Experimentally, K2LiGaAs2 (Cmce) has a volume of 24.63 Å³/atom (diffraction). K2LiGaAs2 [Ibam] was studied in r2SCAN+rVV10, where its average volume per atom equals 25 Å³ per atom.

Within r2SCAN+rVV10, orthorhombic hafnium manganese arsenide HfMnAs [Pnma, #62] is found to have an average volume per atom of 16 Å³ per atom.

monoclinic In₂Te₂Se [Cc, #9] was studied in r2SCAN+rVV10, where its average volume per atom equals 34 Å³ per atom.

Within r2SCANh, Ba3NiO4 [R-3] is found to have an average volume per atom of 18 Å³ per atom.

Within HSE06 hybrid DFT, orthorhombic bismuth vanadium oxide Bi₂₄V₂O₄₁ [P222, #16] is found to have an average volume per atom of 16 Å³ per atom.

Within r2SCAN+rVV10, tetragonal cadmium zinc telluride CdZn₄Te₅ [I-4, #82] is found to have an average volume per atom of 29 Å³ per atom.

Measurements on Sr2Mg(BO3)2 (C2/m) find a volume of 11.35 Å³/atom (113 K, diffraction). monoclinic Sr₂Mg(BO₃)₂ [C2/m, #12] was studied in r2SCAN meta-GGA, where its average volume per atom equals 11 Å³ per atom.

Measurements on Dy2InGe2 (P4/mbm) find a volume of 22.20 Å³/atom (120 K, diffraction). tetragonal dysprosium indium germanide Dy₂InGe₂ [P4/mbm, #127] was studied in r2SCAN meta-GGA, where its average volume per atom equals 23 Å³ per atom.

LiTmW2O8 [P2/c] (no spin) was studied in r2SCAN meta-GGA, where its average volume per atom equals 12 Å³ per atom.

cubic silver chromium fluoride Ag₂₆CrF₂₇ [Fm-3m, #225] was studied in r2SCAN meta-GGA, where its average volume per atom equals 15 Å³ per atom.

Within r2SCAN meta-GGA, rhombohedral zirconium tantalum carbide Zr₃Ta₂C₅ [R-3m, #166] is found to have an average volume per atom of 12 Å³ per atom.

Within r2SCAN+rVV10, InAlSe3 [P61] is found to have an average volume per atom of 27 Å³ per atom.

Within HSE06 hybrid DFT, YAg16In7B8S32 [I-4] is found to have an average volume per atom of 20 Å³ per atom.

HoPt7 [Fm-3m] was studied in r2SCAN meta-GGA, where its average volume per atom equals 16 Å³ per atom.

Mo20B11Cl [P422] (no spin) was studied in r2SCAN meta-GGA, where its average volume per atom equals 12 Å³ per atom.

Within r2SCANh, tetragonal silver zinc zirconium selenide Ag₂ZnZrSe₄ [I-4, #82] (no spin) is found to have an average volume per atom of 26 Å³ per atom.

Within r2SCAN meta-GGA, tetragonal Fe-Pd-Au compound FePd₆Au [P4/mmm, #123] is found to have an average volume per atom of 15 Å³ per atom.

Within r2SCAN+rVV10, orthorhombic rubidium sodium arsenide RbNa₅As₂ [Immm, #71] is found to have an average volume per atom of 31 Å³ per atom.

Within r2SCAN meta-GGA, rhombohedral Mg-Ag-In compound MgAg₃In₃ [R-3, #148] is found to have an average volume per atom of 22 Å³ per atom.

cubic scandium gallium nitride Sc₃GaN₄ [Pm-3m, #221] was studied in r2SCAN+rVV10, where its average volume per atom equals 11 Å³ per atom.

Pr2GaTe [Cmcm] was studied in r2SCAN meta-GGA, where its average volume per atom equals 30 Å³ per atom.

tetragonal scandium zirconium nitride ScZrN₂ [P4/mmm, #123] was studied in r2SCAN meta-GGA, where its average volume per atom equals 12 Å³ per atom.

monoclinic Ag₈Cd₄FeSn₃Se₁₂S₄ [Cm, #8] was studied in r2SCANh, where its average volume per atom equals 26 Å³ per atom.

hexagonal scandium indium nitride Sc₄InN₃ [P6₃/mmc, #194] was studied in r2SCAN meta-GGA, where its average volume per atom equals 14 Å³ per atom.

triclinic Ag₈Cd₃Zn₁₂Ga₈SnS₃₂ [P1, #1] was studied in HSEsol, where its average volume per atom equals 21 Å³ per atom.

In the lab, FeTiO3 (R-3) shows a volume of 10.53 Å³/atom (diffraction). triclinic iron titanium oxide FeTiO₃ [P-1, #2] was studied in r2SCAN+U, where its average volume per atom equals 11 Å³ per atom.

Within r2SCAN0, monoclinic bismuth manganese fluoride Bi₁₁MnF₃₆ [C2, #5] is found to have an average volume per atom of 13 Å³ per atom.

triclinic Li₁₂ZnFe₃(HPO₄)₄(PO₄)₄ [P-1, #2] was studied in r2SCAN+U, where its average volume per atom equals 9 Å³ per atom.

Within r2SCAN meta-GGA, HfTi3C4 [Pm-3m] is found to have an average volume per atom of 11 Å³ per atom.

Within optB86b-vdW, tetradymite-type Bi₂Te₂Se [R-3m, #166] is found to have an average volume per atom of 33 Å³ per atom.

Measurements on Pb2SiSe4 (P21/c) find a volume of 27.97 Å³/atom (diffraction). Within r2SCAN meta-GGA, monoclinic Pb₂SiSe₄ [P2₁/c, #14] is found to have an average volume per atom of 30 Å³ per atom.

Within r2SCAN+rVV10, rhombohedral samarium thallium telluride Sm₂TlTe [R-3m, #166] is found to have an average volume per atom of 31 Å³ per atom.